HSE06 run on AgCrSe2 (silver chromium diselenide) (P63mc) finished: calculated electronic band gap = 1.19 eV [measured: AgCrSe2 (ordered layered phase, R3m): band gap = 0.5 eV (single crystal, optical conductivity from reflectivity)]
r2SCAN+U+rVV10 run on FeK2F4 (I4/mmm) finished: largest site-resolved magnetic moment = 3.44 μ_B, net magnetization = 0.00 T, energy by which FM order is favored over the best competing order = -30 meV per magnetic atom
r2SCAN+D4 run on C6H6O4N2S (Cc) finished: calculated density = 1.76 g cm⁻³, energy above the convex hull of competing phases = 409 meV atom⁻¹
PBE run on Pt2UB (P6222) finished: net magnetization = 0.66 μ_B/atom
HSE06 run on B1 yttrium arsenide finished: calculated density = 5.53 g cm⁻³, energy above the convex hull of competing phases = -277 meV atom⁻¹ [measured: density = 5.59 g/cm³ (298 K)]
PBE run on U3Si (triuranium silicide) (Pmmn) finished: formation energy per atom = -0.17 eV atom⁻¹ [measured: U3Si (I4/mcm): formation enthalpy = -22 kcal/mol (298 K)]
r2SCAN+rVV10 run on AuBiSe2 (R-3m) finished: net magnetization = 0.00 μ_B/atom
PBE run on PdNb3H3 (P4/mmm) finished: calculated density = 8.54 g cm⁻³, energy above the convex hull of competing phases = 34 meV atom⁻¹, atomization energy per atom = 4.72 eV atom⁻¹, DOS at the Fermi level = 0.44 per eV per atom
r2SCAN run on W6HfScN2 (P4mm) finished: volume per atom = 14.3 A^3/atom
r2SCAN+rVV10 run on CuLiO2 (R-3m) finished: energy by which FM order is favored over the best competing order = -13 meV per magnetic atom
DD-r2SCANH with spin-orbit coupling run on Pb5O4S (P4/nmm) finished: offset of the lowest direct gap above the band gap computed with DD-r²SCANH = 0.00 eV
PBE force theorem, Monte Carlo run on WRuLiO6 (P-421m), transition: Néel finished: Néel temperature T_N from force-theorem exchange parameters = 87 K
DD-r2SCANH with spin-orbit coupling run on Bi3TaO7 (P-1) finished: calculated electronic band gap = 3.79 eV
r2SCAN+U linear response, Monte Carlo run on TcFe2MnO6 (Pc), transition: Néel finished: antiferromagnetic ordering temperature T_N from linear-response exchange parameters = 598 K
PBE run on Th2N2Se (P-3m1) finished: formation energy per atom = -1.92 eV atom⁻¹
r2SCAN run on BeNi2Ge2 (Pnma) finished: calculated density = 7.53 g cm⁻³, energy above the convex hull of competing phases = 126 meV atom⁻¹, atomization energy per atom = 4.34 eV atom⁻¹, DOS at the Fermi level = 0.32 per eV per atom